Computed values

With LDA, we obtain for Mg5Li (P-62m) (on the lattice of Mg5Zn) a density of states N(E) averaged over approximately EF ± 0.2 eV of 0.317 states/eV per atom. With r²SCAN, we obtain for Ag2Al2SSe3 (C2, No. 5) (remark: doubtful) a reciprocal of the direction-averaged inverse hole effective mass of 0.589 m_e. With PBEsol, we obtain for CaInGe (P3m1, No. 156) a mean ρ0 × λ over crystal directions of 20.62 10⁻¹⁶ Ω m², a ρλ figure of merit for basal-plane transport of 24.89 10⁻¹⁶ Ω m², a ρ0 × λ (∥ c) of 15.36 10⁻¹⁶ Ω m², a Hill-averaged Poisson ratio of 0.249, a polycrystalline longitudinal sound velocity of 3.986 km/s and a transverse elastic wave velocity in the polycrystal of 2.304 km/s. Calculations on HfTiIr6 (Fm-3m) with HSE12s yield a polycrystalline longitudinal sound velocity of 5.541 km/s, a transverse elastic wave velocity in the polycrystal of 3.246 km/s and an elastic Debye temperature θD of 438.8 K. With LDA, we obtain for FePd (Fddd, No. 70) a calculated bandgap energy of 0.00 eV. Calculations on KLiMgO2 (C2/m, No. 12) with LAK (remark: doubtful: it includes the strain energy of another functional's geometry) yield a formation energy from the elements of -2.19 eV per atom. With PET-OMat-S (machine-learned potential), we obtain for Al3P2As (P-4m2, No. 115) a Voigt–Reuss–Hill shear modulus of 44.01 GPa, a VRH Young's modulus of 110.8 GPa, a C11 of 144.4 GPa, a C12 of 29.88 GPa, a C13 of 56.52 GPa and a C33 of 116.6 GPa. Calculations on SiP (P-3m1) (-1% biaxial strain in the (0001) plane) with rev-vdW-DF2 yield an atomic volume of 20.3 Å^3/atom. Measurements on unstrained SiP (Cmc21) find a volume of 20.64 Å³/atom (293 K, diffraction). Calculations on ZnAg3Zr4Bi4 (I4mm, No. 107) with r²SCAN yield a theoretical density of 9.248 g/cm^3, a mean NN distance of 2.964 Å, a lattice parameter along the a axis of 6.303 Å, a c of 14.37 Å and an average distance from the Ag site to its 9 nearest neighbors of 3.073 Å. With PBEsol, we obtain for CsAlSe3 (Cc) (+1.6% biaxial strain in the (001) plane) (remark: without LO-TO splitting) a top zone-centre optical mode of 396 cm⁻¹. With HISS+SOC, we obtain for ordered TaIn0.5Al0.5 (I-4m2, No. 119) (on the lattice of Zr2InAl) a calculated bandgap energy of 0.00 eV. With LAK, we obtain for Mo3Nb3Pt2 (R32, No. 155) (remark: doubtful: the average over energy may be far from the value at the Fermi level itself, and can even change the other way) a density of states N(E) averaged over approximately EF ± 0.2 eV of 0.995 states/eV per atom.